Computed values

According to r2SCAN meta-GGA, Pu3Ga4Al5 intermetallic (P4/mmm, tetragonal) has a max. atomic moment of 4.99 μB, a saturation magnetisation μ_0M_s of 0.00 T, an absolute value of the spin polarization at EF of 0.0 % and an energy gain of the FM state over the most stable alternative spin configuration of -205.9 meV per magnetic atom.

According to PBE0, Ba3Ni2O4(PO4)2 (C2/m, monoclinic) has a max. atomic moment of 0.81 μB and a saturation magnetisation μ_0M_s of 0.04 T.

According to r2SCAN+U, Li3FeCr3O8 (C2/m) (remark: the magnetic order is undecided) has a max. atomic moment of 3.96 μB, a saturation magnetisation μ_0M_s of 0.00 T and an energy gain of the FM state over the most stable alternative spin configuration of -34 meV per magnetic atom.

According to r2SCAN+rVV10, the iron selenide FeSe (Pnma, orthorhombic) has a max. atomic moment of 3.20 μB, a saturation magnetisation μ_0M_s of 0.00 T, an absolute value of the spin polarization at EF of 0.0 % and an energy gain of the FM state over the most stable alternative spin configuration of -217 meV per magnetic atom.

According to r2SCAN+rVV10, the manganese nickel beryllium phosphide Mn4Ni4Be2P (P4/nmm, tetragonal) (remark: the magnetic order is undecided) has a max. atomic moment of 3.60 μB, a saturation magnetisation μ_0M_s of 0.33 T, an absolute value of the spin polarization at EF of 19 % and an energy gain of the FM state over the most stable alternative spin configuration of -244 meV per magnetic atom.

According to r2SCAN meta-GGA, TcO(SeO3)·H2O (P21) has a max. atomic moment of 1.20 μB, a saturation magnetisation μ_0M_s of 0.00 T and an energy gain of the FM state over the most stable alternative spin configuration of -343 meV per magnetic atom.

At the r2SCAN+U level, the potassium manganese oxide KMnO2 (P2_1/m, monoclinic) shows a max. atomic moment of 3.28 μB, a saturation magnetisation μ_0M_s of 0.00 T and an energy gain of the FM state over the most stable alternative spin configuration of -46 meV per magnetic atom.

According to HSE06 hybrid DFT, O1-LiTiS2 has a max. atomic moment of 0.78 μB, a saturation magnetisation μ_0M_s of 0.00 T and an energy gain of the FM state over the most stable alternative spin configuration of -1 meV per magnetic atom.

According to r2SCAN+U+rVV10, Cu2CoI4 (P-42m) has a max. atomic moment of 2.54 μB, a saturation magnetisation μ_0M_s of 0.00 T and an energy gain of the FM state over the most stable alternative spin configuration of -8 meV per magnetic atom.

According to r2SCAN+U+rVV10, the potassium molybdenum chloride K3Mo2Cl9 (R3, rhombohedral) has a max. atomic moment of 2.03 μB, a saturation magnetisation μ_0M_s of 0.00 T and an energy gain of the FM state over the most stable alternative spin configuration of -57 meV per magnetic atom.

According to r2SCAN meta-GGA, Ba2LaCoO (C2/m) has a max. atomic moment of 1.98 μB, a saturation magnetisation μ_0M_s of 0.10 T, an absolute value of the spin polarization at EF of 31 % and an energy gain of the FM state over the most stable alternative spin configuration of 30 meV per magnetic atom.

According to r2SCAN+U, NiCoF6 (P21/c) has a max. atomic moment of 3.09 μB, a saturation magnetisation μ_0M_s of 0.00 T and an energy gain of the FM state over the most stable alternative spin configuration of -14 meV per magnetic atom.

At the r2SCAN+U level, the radium iron oxide RaFeO3 (C2/c, monoclinic) shows a max. atomic moment of 3.22 μB, a saturation magnetisation μ_0M_s of 0.00 T and an energy gain of the FM state over the most stable alternative spin configuration of -84.9 meV per magnetic atom.

At the r2SCAN meta-GGA level, the strontium cobalt iron oxide Sr3CoFeO7 (I4mm, tetragonal) (remark: the magnetic order is undecided) shows a max. atomic moment of 2.90 μB, a saturation magnetisation μ_0M_s of 0.47 T, an absolute value of the spin polarization at EF of 38 % and an energy gain of the FM state over the most stable alternative spin configuration of 1 meV per magnetic atom.

At the r2SCAN+U level, the barium manganese tungsten oxide Ba14Mn14WO31 (F23, cubic) (remark: the magnetic order is undecided) shows a max. atomic moment of 4.02 μB, a saturation magnetisation μ_0M_s of 0.10 T and an energy gain of the FM state over the most stable alternative spin configuration of -78 meV per magnetic atom.

At the r2SCAN+U level, K2CoI3Br2 (P-4, tetragonal) (remark: the magnetic order is undecided) shows a max. atomic moment of 2.60 μB, a saturation magnetisation μ_0M_s of 0.10 T and an energy gain of the FM state over the most stable alternative spin configuration of 0.0 meV per magnetic atom.

At the r2SCAN+U level, the cobalt fluoride CoF2 (Pa-3, cubic) shows a max. atomic moment of 2.66 μB, a saturation magnetisation μ_0M_s of 0.00 T and an energy gain of the FM state over the most stable alternative spin configuration of -15 meV per magnetic atom. Experimentally, CoF2 (rutile, P42/mnm) has an ordered moment of 2.57 μB (powder, for Co, neutron diffraction).

At the r2SCAN+U level, the rubidium manganese fluoride Rb7Mn4F18 (R3m, rhombohedral) shows a max. atomic moment of 4.21 μB, a saturation magnetisation μ_0M_s of 0.13 T and an energy gain of the FM state over the most stable alternative spin configuration of -33 meV per magnetic atom.

According to r2SCAN+U, CoMnFeOsO6 (R3, rhombohedral) has a max. atomic moment of 4.09 μB, a saturation magnetisation μ_0M_s of 0.00 T and an energy gain of the FM state over the most stable alternative spin configuration of -18 meV per magnetic atom.

According to r2SCAN meta-GGA, Ca3MgCo2Ni6 intermetallic (R3m, rhombohedral) has a max. atomic moment of 1.79 μB, a saturation magnetisation μ_0M_s of 0.31 T, an absolute value of the spin polarization at EF of 48 % and an energy gain of the FM state over the most stable alternative spin configuration of 67.1 meV per magnetic atom.

At the r2SCAN+rVV10 level, the cesium platinum oxide Cs3PtO4 (I4/mmm, tetragonal) shows a max. atomic moment of 0.84 μB, a saturation magnetisation μ_0M_s of 0.00 T and an energy gain of the FM state over the most stable alternative spin configuration of -15 meV per magnetic atom.

At the GGA-PBE level, the strontium manganese tungsten oxide Sr2MnWO6 (P2_1/c, monoclinic) shows a max. atomic moment of 4.01 μB, a saturation magnetisation μ_0M_s of 0.00 T and an energy gain of the FM state over the most stable alternative spin configuration of -33 meV per magnetic atom. Measurements on it find an ordered moment of 4.54 μB (for Mn, 2.4 K, neutron powder diffraction).

According to r2SCAN meta-GGA, CmNiOs (Imma, orthorhombic) has a max. atomic moment of 6.82 μB, a saturation magnetisation μ_0M_s of 1.56 T, an absolute value of the spin polarization at EF of 17 % and an energy gain of the FM state over the most stable alternative spin configuration of 9 meV per magnetic atom.

At the r2SCAN+rVV10 level, the barium nickel phosphide BaNi3P (I4mm, tetragonal) (remark: the magnetic order is undecided) shows a max. atomic moment of 0.22 μB, a saturation magnetisation μ_0M_s of 0.07 T, an absolute value of the spin polarization at EF of 11 % and an energy gain of the FM state over the most stable alternative spin configuration of 2 meV per magnetic atom.

According to r2SCAN+U, the lithium vanadium oxide LiV2O4 (P2_1, monoclinic) (remark: the magnetic order is undecided) has a max. atomic moment of 1.36 μB, a saturation magnetisation μ_0M_s of 0.48 T and an energy gain of the FM state over the most stable alternative spin configuration of 0.4 meV per magnetic atom.

According to r2SCAN+rVV10, the lithium strontium osmium oxide LiSr3OsO6 (R-3c, rhombohedral) has a max. atomic moment of 1.33 μB, a saturation magnetisation μ_0M_s of 0.00 T and an energy gain of the FM state over the most stable alternative spin configuration of -43 meV per magnetic atom.

According to r2SCAN meta-GGA, Hf2Nb3Co5 intermetallic (R-3m, rhombohedral) has a max. atomic moment of 1.64 μB, a saturation magnetisation μ_0M_s of 0.61 T, an absolute value of the spin polarization at EF of 59 % and an energy gain of the FM state over the most stable alternative spin configuration of 32 meV per magnetic atom.

At the r2SCAN meta-GGA level, Rb3FeO3 (P21/m) shows a max. atomic moment of 2.25 μB, a saturation magnetisation μ_0M_s of 0.00 T and an energy gain of the FM state over the most stable alternative spin configuration of -1 meV per magnetic atom.

According to r2SCAN meta-GGA, the cobalt manganese germanide Co2MnGe (Fm-3m, cubic) has a max. atomic moment of 3.17 μB, a saturation magnetisation μ_0M_s of 1.27 T, an absolute value of the spin polarization at EF of 80 % and an energy gain of the FM state over the most stable alternative spin configuration of 150.2 meV per magnetic atom. Experimentally, it has an ordered moment of 3.6 μB (L21, for Mn) and a saturation magnetisation of 1.259 T (L21).

According to r2SCAN meta-GGA, ThMnCo4 intermetallic (F-43m, cubic) has a max. atomic moment of 3.95 μB, a saturation magnetisation μ_0M_s of 1.24 T, an absolute value of the spin polarization at EF of 82 % and an energy gain of the FM state over the most stable alternative spin configuration of 67 meV per magnetic atom.

According to r2SCAN meta-GGA, the nickel ruthenium phosphide NiRuP (Pnma, orthorhombic) has a max. atomic moment of 0.10 μB, a saturation magnetisation μ_0M_s of 0.05 T, an absolute value of the spin polarization at EF of 24 % and an energy gain of the FM state over the most stable alternative spin configuration of 0.0 meV per magnetic atom.

According to r2SCAN meta-GGA, the lithium iron gold arsenide Li2FeAuAs2 (P-4m2, tetragonal) has a max. atomic moment of 3.32 μB, a saturation magnetisation μ_0M_s of 0.00 T and an energy gain of the FM state over the most stable alternative spin configuration of -334 meV per magnetic atom.